Calculated properties

compound; symmetry; system; theory; result; measured
BaSrIn2As2; Pm; -; DFT-PBEsol; atomic volume 30.3 Å3/atom; -
yttrium lutetium oxide YLuO3; P3m1; -; HSE06@PBE; computed minimum direct band gap 5.945 eV; -
MnFeNi6 intermetallic; P4/mmm; +0.8% biaxial strain in the (001) plane; DFT (LDA); "mean density of states in a window of roughly ±0.4 eV centred on EF 1.046 states/eV per atom; spin polarization around the Fermi energy -9.73 %; highest spin magnetic moment among all atomic sites 2.832 μB; elastic strain energy 1.149 meV atom⁻¹; average in-plane stress (tensile positive) 2.241 GPa"; -
lead tin selenide Pb2SnSe3; P-3m1; at 2 GPa; B3LYP; computed bandgap 1.00 eV; Pb2SnSe3 (alloy, Fm-3m): band gap = 0.1 eV (film, doped, 2 K, infrared Landau-level magneto-spectroscopy)